Calculated properties

Within PBEsol+D3(BJ), Sr3Lu4O9 [R3] is found to have a volume of 14.9 Å³/atom.
Cd2SeS [C2/m] was studied in PET-OMat-S (machine-learned potential), where its volume equals 22.4 Å³/atom.
LaH₂I [R3̄m] (+1.5% shear strain between [11-20] and [1-100]) was studied in PET-MAD-S 1.6+D3(BJ) (machine-learned potential) (remark: without LO-TO splitting), where its top optical phonon equals 1032 cm-1.
Within rVV10, W₃MoS₄O₄ [Pm] is found to have a volume of 15.1 Å³/atom.
Within DFT (r2SCAN), CoPtNi₄ [P2/m] is found to have a net moment of 0.91 μB/atom.
AlGa₂N₃ [Imm2] was studied in DFT (PBEsol) (remark: without LO-TO splitting), where its top optical phonon equals 700 cm-1.
Within DFT-LDA, MgPt2Ni [Cmmm] (+2.25% shear strain between [010] and [100]) is found to have a density of states within about 0.2 eV of the Fermi level of 1.020 states/eV per atom, a mean Fermi velocity of 3.458 10⁵ m/s and a largest spin moment on one atom of 0.000 μB.
Within MACE-MPA-0 (machine-learned potential), AgIn₂NiBiSb [C2] is found to have a highest zone-centre vibration of the computed cell of 140.4 cm⁻¹ and an energy of mixing from AgIn2NiBi2 and AgIn2NiSb2 in the F222 structure of 0.136 meV/atom.
Within DFT-LDA, MgTi₂O₄ spinel [Fd3̄m] (+3% biaxial strain in the (110) plane) is found to have a volume of 10.7 Å³/atom.
ordered HgS₀.₂₅Te₀.₇₅ [Pmm2] was studied in PET-MAD-S 1.6 (machine-learned potential), where its energy of formation equals -0.20 eV/atom.
Li2CrOCl5 [Cm] was studied in DFT (r2SCAN), where its net moment equals 0.11 μB/atom.
Within B1WC, AuGeP [R3m] is found to have a calculated smallest direct gap of 2.023 eV.
Bi₃S₃O₂ [I4/mmm] (-3% uniaxial strain along [100]) was studied in HSE06+D3(BJ), where its calculated smallest direct gap equals 0.529 eV, its energy relative to the unstrained cell equals 6.136 meV/atom and its uniaxial stress, positive in tension equals -3.315 GPa.
Mg₃Zn₂In [P4/mmm] was studied in DFT (r2SCAN), where its volume equals 19.2 Å³/atom.
YAuO₂ [R3̄m] was studied in DFT (PBEsol), where its lowest optical phonon at the zone centre (negative if imaginary) equals 95.14 cm⁻¹, its mean electronic relative permittivity equals 5.701, its onset of strong absorption (10 per μm) equals 2.677 eV, its reflectance at 589 nm equals 21.95 %, its refractive index at 589 nm equals 2.763 and its extinction coefficient at 589 nm equals 0.000.
K₂BaMo₂O₈ [R3̄m] (+1% uniaxial strain along [1-100]) was studied in DFT (r2SCAN), where its lowest optical phonon at the zone centre (negative if imaginary) equals -29.73 cm⁻¹, its mean electronic relative permittivity equals 2.932 and its long-wavelength refractive index (mean over directions) equals 1.712.
Within hybrid DFT (HSE06), Ga₂Al₃O₈ [C2/m] (+1% biaxial strain in the (010) plane) is found to have a volume of 9.8 Å³/atom.
KAgO2 [C2/c] (+0.5% biaxial strain in the (001) plane) was studied in r2SCAN+D4, where its lowest optical phonon at the zone centre (negative if imaginary) equals 99.46 cm⁻¹, its mean electronic relative permittivity equals 3.784 and its long-wavelength refractive index (mean over directions) equals 1.945.
BaGa [R3̄m] (-3% uniaxial strain along [11-20]) was studied in DFT (r2SCAN), where its lattice constant c equals 27.64 Å, its density equals 4.462 g/cm³, its mean distance to the nearest neighbour equals 2.995 Å, its shortest distance from Ba to its first shell of neighbours equals 3.468 Å, its longest distance from Ba to its first shell of neighbours equals 3.540 Å and its mean transverse strain equals 0.384 %.
ZnNi2Ga [P4/mmm] was studied in DFT (PBEsol), where its resistivity times mean free path, ρλ (mean over directions) equals 7.115 10⁻¹⁶ Ω m², its resistivity times mean free path, ρλ (in the basal plane) equals 7.072 10⁻¹⁶ Ω m², its resistivity times mean free path, ρλ (along c) equals 7.204 10⁻¹⁶ Ω m² and its Poisson's ratio (Hill average) equals 0.395.
Within LAK, La₂GaAl₂Ge [P6̄m2] (remark: doubtful: it includes the strain energy of another functional's geometry) is found to have an energy of formation of -0.72 eV/atom.
Experiment gives TeO2 (P41212) at ambient pressure a volume of 14.70 Å³/atom (diffraction). Within hybrid DFT (HSE06), TeO₂ [C2] (at 6 GPa) is found to have a volume of 13.7 Å³/atom.
SrS4 [P2/m] was studied in DFT (r2SCAN), where its density equals 2.854 g/cm³, its mean distance to the nearest neighbour equals 2.241 Å, its lattice constant a equals 3.938 Å, its lattice constant b equals 4.137 Å, its lattice constant c equals 7.834 Å and its mean distance from the S site to its first shell of neighbours equals 2.040 Å.
MgCd₂PClI₂ [Pm] was studied in MACE-MPA-0 (machine-learned potential), where its bulk modulus equals 16 GPa.
ordered Sr₀.₅Ca₀.₅O [Pnma] was studied in SevenNet-0 (machine-learned potential), where its volume equals 16.3 Å³/atom.
Within DFT (PBEsol), Zr₅Hg [P4/mmm] is found to have a volume of 21.8 Å³/atom.
Within TM, BaSn₂S₃ [P3̄m1] is found to have an energy of formation of -1.02 eV/atom.
Within DFT-LDA, Li₂TeI₃Br₃ [Cm] is found to have a highest zone-centre vibration of the computed cell of 285.4 cm⁻¹ and an energy of mixing from Li2TeI6 and Li2TeBr6 in the P-31m structure of 8.778 meV/atom.
NiMoP₂ [P6₃/mmc] was studied in DFT (r2SCAN), where its energy of formation equals -0.63 eV/atom.
Within DFT (PBEsol), CsKNaSb [P3̄m1] (-3% uniaxial strain along [11-20]) is found to have an energy relative to the unstrained cell of 2.881 meV/atom and a uniaxial stress, positive in tension of -0.777 GPa.
SrMg₂As₂ [I4/mmm] was studied in DFT (PBEsol) (remark: without LO-TO splitting), where its top optical phonon equals 316 cm-1.
Within DFT (PBEsol), CaBi2SnO6 [R3] is found to have a bulk modulus of 93 GPa.